How well do first-principles methods describe AuTeBr8 (P-1)?

Volume
- calculated, r²SCAN+rVV10: 32.52 Å³/atom
- calculated, r²SCAN+D4: 33.56 Å³/atom
- experiment: 33.77 Å³/atom (diffraction)